| Crystal | Space group | Case | experimental value | Method | Remark | Result |
|---|---|---|---|---|---|---|
| K1 P1 Sn1 | P6<sub>3</sub>mc | - | - | HSE06 | - | calculated electronic band gap 1.46 eV |
| Sr3MoN4 | C2/c | (310) surface | - | r²SCAN | - | surface energy per unit area 0.79 J m-2 |
| Ag3 Li1 O4 | Cmmm | (001)-oriented surface | - | r²SCAN | - | surface energy per unit area 0.69 J m-2 |
| B1 Cs1 Li2 S3 | Pnma | - | - | HSE06+D3 | - | formation energy per atom -1.25 eV atom⁻¹ |
| Al5 Fe10 Ga1 | I422 | - | - | r2SCAN+DMFT at 600 K with a fixed double counting, paramagnetic, from the conductivity under 0.5 eV | - | DMFT plasma frequency from the optical conductivity below 0.5 eV 3.59 eV |
| Li3LuCl6 | C2 | - | - | r²SCAN | - | mean atomic volume 21.7 Å³ per atom |
| Mo<sub>2</sub>GaC MAX phase | - | - | - | r2SCAN, Reuss's bound at 300 K | - | bulk modulus (Reuss bound) at room temperature calculated with r²SCAN 194.6 GPa |
| Ge1 Li2 Te3 | Cmc2<sub>1</sub> | - | - | HSEsol | - | clamped-ion dielectric permittivity ε(∞) 6.45; frequency of the lowest Γ-point optical mode 29 cm^-1; frequency of the highest optical mode at the Γ point (LO–TO splitting included) 354 cm^-1 |
| Hg4 Mg1 Te5 | I-4m2 | temperature: 300 | - | HSE06 | k-mesh untested | largest principal value of the lattice thermal conductivity tensor at room temperature (HSE06, phonon BTE) 1.15 W m-1 K-1; directionally averaged lattice thermal conductivity κ<sub>L</sub> of the isotopically pure crystal at room temperature from the HSE06 phonon BTE 1.06 W m-1 K-1; HSE06 lattice thermal conductivity in the a direction at room temperature from the phonon BTE 1.15 W m-1 K-1; b-axis lattice thermal conductivity at room temperature (HSE06, phonon BTE) 1.15 W m-1 K-1; HSE06 lattice thermal conductivity κ<sub>lat</sub> in the c direction at room temperature from the phonon Boltzmann equation 0.87 W m-1 K-1 |
| As4 Na4 Si1 Sr2 | Cc | - | - | HSE06 | - | formation energy per atom -0.77 eV atom⁻¹ |
| sulvanite-type Cu<sub>3</sub>NbTe<sub>4</sub> | - | - | - | r²SCAN | - | shear modulus μ 23 GPa; E 57 GPa |
| Hf2Ge3Si | Pmma | - | - | Ziman's formula (on r2SCAN's electron-phonon coupling, with PBEsol's spin-orbit correction) | - | (1/ρ)(dρ/dT) of the phonon-limited resistivity at room temperature in r2SCAN with any SOC correction 0.372 % per K |
| Mg1 Ni4 O6 | Cmcm | - | - | r²SCAN | - | bulk elastic modulus 197 GPa |
| Ag10 Ca1 Zn2 | Fmmm | - | - | r²SCAN | - | minimum over directions of the r2SCAN phonon-limited resistivity ρ at room temperature 7.57 micro-ohm cm |
| V2BC | Cmcm | - | - | r²SCAN | - | bulk elastic modulus 282 GPa |
| Bi2 Nd1 Pd1 | P4/nmm | - | - | r2SCAN+rVV10 | - | density 10.65 g/cm3; energy above the convex hull of competing phases 27 meV per atom; density of states at the Fermi level 0.58 per eV per atom |
| Ga2 I1 Sr2 | P6<sub>3</sub>/mmc | - | - | HSE06 | - | calculated electronic band gap 0.00 eV |
| As3 Ge2 Mg2 P1 | C2 | - | - | derived from AMSET without the carriers' screening of phonons (r2SCAN's bands fitted to HSE06's, with spin-orbit coupling), and from the phonons' Boltzmann equation (r2SCAN) | - | p-type zT_max at 600 K with κ<sub>lat</sub> extrapolated from 300 K 0.158 |
| Ag3 B1 O3 | R-3c | - | - | r2SCAN, of the electrons alone, at long wavelengths | - | refractive index anisotropy (Δn) 0.152; refraction index 2.236 |
| F7 K3 Si1 | P4/mbm | (100)-oriented surface | - | r2SCAN+rVV10 | - | ionisation energy 6.68 eV |
| Cs2Sr(CO3)2 | R-3m | - | - | HSE06 | - | calculated electronic band gap 6.27 eV |
| Ca2CoTaO6 | P21/m | - | - | GGA-PBEsol | - | formation energy per atom -2.58 eV atom⁻¹ |
| Cu2 Mg1 | P6<sub>3</sub>/mmc | (10-12)-oriented surface | - | r²SCAN | - | work function φ 3.82 eV |
| wurtzite HgSe | P6<sub>3</sub>mc | - | HgSe (zinc blende, F-43m): bulk modulus 51.6 GPa (high-pressure elastic constant measurement) | r²SCAN | - | bulk elastic modulus 50 GPa |
| MnO2 | Fd-3m | - | - | Boltzmann equation in r2SCAN+U | - | relative contribution of phonon coherences to the lattice thermal conductivity at room temperature (BTE, r2SCAN+U) 1.00 %; mean relative phonon linewidth at room temperature (r2SCAN+U) 0.4 % |
| Hg1 Mg1 Te2 | I-42d | temperature: 300 | - | GGA-PBEsol | - | κ<sub>L</sub> along the c axis at room temperature from the phonon BTE with PBEsol 0.93 W m-1 K-1 |
| La2SI2 | R-3m | - | - | rev-vdW-DF2 | - | density 5.56 g/cm3; energy above the convex hull of competing phases -41 meV per atom; density of states at the Fermi level 0.31 per eV per atom |
| MgFeGe2O6 | C2/c | - | - | r2SCAN+U | - | shear modulus μ 63 GPa; E 161 GPa |
| Rb2InTe2 | P21/c | - | - | r2SCAN+rVV10 | - | density 4.31 g/cm3; energy above the convex hull of competing phases 25 meV per atom; atomization energy per atom 2.84 eV atom⁻¹ |
| Co1 Si2 Y2 | C2/m | - | - | r²SCAN | the magnetic order is undecided | maximum magnetic moment on an individual atom 0.95 Bohr magnetons; spontaneous magnetization 0.16 T; absolute DOS spin polarization at E<sub>F</sub> 27 %; energy change from FM to the most stable non-FM ordering 5 meV per magnetic atom |
| Ag1 Hg1 Lu2 | Fm-3m | - | - | r2SCAN+rVV10, with independent particles | - | Im(ñ) of the film at 365 nm 2.00; film n at 365 nm 2.24 |
| hexagonal delafossite CuScO<sub>2</sub> | - | (21-30)-oriented surface | - | r²SCAN | - | surface energy per unit area 1.11 J m-2 |